YInOTe2 (space group P4/nmm, No. 129) was studied in PBEsol, where its volume equals 25.5 Å³/atom.

Within PBEsol, CsCdZn3As3 (cesium cadmium zinc arsenide) (space group Pmm2, No. 25) is found to have a formation energy of -0.24 eV/atom.

Within PBEsol, Bi8O8Te3S (space group P4/mmm, No. 123) (+4.5% shear strain between [110] and [001]) is found to have a density of states within about 0.4 eV of the Fermi level of 0.042 states/eV per atom, an energy relative to the unstrained cell of 2.796 meV/atom and a shear stress of 1.076 GPa.

Within PBEsol, RbSeO4F (space group P-1, No. 2) (on the lattice of RbSO4F) is found to have a theoretical smallest direct gap of 2.921 eV.

A 2D slab of Sn3S4Se2 (+1.5% biaxial strain in its plane) was studied in PBEsol+D3, where its theoretical smallest direct gap equals 1.087 eV.

MoZr2Se3Te3 (space group P3m1, No. 156) was studied in SG4, where its density of states within about 0.2 eV of the Fermi level equals 0.315 states/eV per atom.

Within PBEsol, BaMg2Hg3O6 (barium magnesium mercury oxide) (space group C2/m, No. 12) is found to have a mean distance from the Ba site to its 6 nearest neighbours of 2.629 Å.

Cd3PbSeTe3 (space group P3m1, No. 156) was studied in LDA, where its hole mass (harmonic mean over directions) equals 0.333 m_e.

Within r²SCAN+rVV10, Ge3PbC6 (space group R3m) is found to have a density of states within about 0.2 eV of the Fermi level of 0.108 states/eV per atom.

Cs2IrF6 (cesium iridium fluoride) (space group Fm-3m, No. 225) (+3% biaxial strain in the (111) plane, other dimensions held) was studied in PBEsol, where its magnetic moment equals 0.11 μB/atom.

MgMo5S8 (magnesium molybdenum sulfide) (space group F-43m, No. 216) was studied in r²SCAN+SOC (remark: doubtful: the gap is so narrow that the bands may be inverted), where its hole mass (harmonic mean over directions) equals 1.759 m_e.

Within r2SCAN, Cd5Be3S7Te (space group Cm, No. 8) is found to have an onset of strong absorption (10 per μm) of 3.383 eV, a reflectance at 589 nm of 19.94 %, a refractive index at 589 nm of 2.612, an extinction coefficient at 589 nm of 0.050, a refractive index at 193 nm of 2.490 and an extinction coefficient at 193 nm of 1.696.

RuMo3 (space group P21/m) (at 6 GPa) was studied in CHGNet 0.3.0 (machine-learned potential) (remark: doubtful: it relaxed to a cell whose proportions differ from the given one's by over 8%), where its volume equals 15.1 Å³/atom.

Within r2SCAN, MgMn2Zn3S2Se4 (space group Cm, No. 8) is found to have a hole mass (harmonic mean over directions) of 0.448 m_e and a largest spin moment on one atom of 4.402 μB.

Nb3Al2Mo4 intermetallic (space group P-3m1, No. 164) (-1.5% uniaxial strain along [1-100]) was studied in r2SCAN, where its lattice constant a equals 4.491 Å, its lattice constant c equals 8.298 Å, its density equals 8.116 g/cm³, its mean distance to the nearest neighbour equals 2.647 Å, its shortest distance from Nb to its first shell of neighbours equals 2.656 Å and its longest distance from Nb to its first shell of neighbours equals 3.233 Å.

Within PBEsol, Mg3GeZn3O7 (space group R3m, No. 160) (on the lattice of Mg3CdZn3O7) (remark: doubtful: the gap is so narrow that the bands may be inverted) is found to have an electron effective mass of 0.33 m_e.

NaRuBiSbO6 (space group R3, No. 146) (-1.2% biaxial strain in the (0001) plane) was studied in HSE06, where its largest spin moment on one atom equals 0.840 μB.

Within HSE06, UHg2 (space group P6/mmm) is found to have a volume of 23.1 Å³/atom. As measured, it has a volume of 23.00 Å³/atom (diffraction).

AgBC4P4 (space group P-43m) was studied in PBEsol, where its elastic constant C11 equals 33.15 GPa, its elastic constant C12 equals 33.72 GPa, its elastic constant C44 equals 0.75 GPa and its median energy of the optical transitions equals 4.287 eV.

AgBC4PN3 (space group R3m, No. 160) was studied in vdW-DF3-opt1 (remark: doubtful), where its hole mass (harmonic mean over directions) equals 2.385 m_e.

Within HSE06, Ba2ZrTiO6 (barium zirconium titanium oxide) (space group P4/mmm, No. 123) is found to have a theoretical band gap of 3.26 eV. In the lab, Ba2ZrTiO6 (alloy, Pm-3m) shows a band gap of 3.3 eV (diffuse reflectance).

Within SevenNet-0 (machine-learned potential), Lu4SnSiS2 (space group I-4m2, No. 119) is found to have a bulk modulus of 84 GPa.

Within optB88-vdW, La2Pd2Tl (space group P4/mbm) (at 4.5 GPa) (remark: doubtful) is found to have a density of states within about 0.2 eV of the Fermi level of 0.539 states/eV per atom.

MgPtNiIn intermetallic (space group F-43m, No. 216) (at 2 GPa) was studied in HSE06, where its theoretical band gap equals 0.00 eV.

CaBi2O6 (calcium bismuth oxide) (space group P-31m, No. 162) (+0.5% biaxial strain in the (10-10) plane) was studied in PET-MAD-S 1.6+D3(BJ) (machine-learned potential), where its energy relative to the unstrained cell equals 0.321 meV/atom and its mean in-plane stress, positive in tension equals 0.685 GPa.

MnFePdNi intermetallic (space group P2/m, No. 10) was studied in SevenNet-0 (machine-learned potential) (remark: not the ground state), where its bulk modulus equals 158 GPa.

Ti (space group Pm-3n) was studied in r2SCAN, where its density of states within about 0.2 eV of the Fermi level equals 1.437 states/eV per atom, its spin polarisation near the Fermi level equals -32.16 % and its largest spin moment on one atom equals 0.764 μB.

Mn2C (manganese carbide) (space group Pnnm, No. 58) was studied in r2SCAN, where its density equals 6.354 g/cm³, its mean distance to the nearest neighbour equals 1.974 Å, its lattice constant a equals 4.612 Å, its lattice constant b equals 4.719 Å, its lattice constant c equals 2.927 Å and its mean distance from the Mn site to its 3 nearest neighbours equals 1.976 Å.

Within PET-OMat-S (machine-learned potential), ZrTiPd2Si2 (space group R3m) (+1.6% biaxial strain in the (11-20) plane) is found to have a volume of 18.2 Å³/atom.

Within MVS, Os3Ge (osmium germanide) (space group Pm-3m, No. 221) is found to have a magnetic moment of 0.84 μB/atom.

MgIr2Sn2 intermetallic (space group Pmmn, No. 59) was studied in r2SCAN, where its formation energy equals -0.37 eV/atom.

Within mBJ, AlAs (space group Pa-3) is found to have a theoretical smallest direct gap of 0.988 eV. Measurements on AlAs (F-43m) find a smallest direct gap of 3.02 eV (300 K).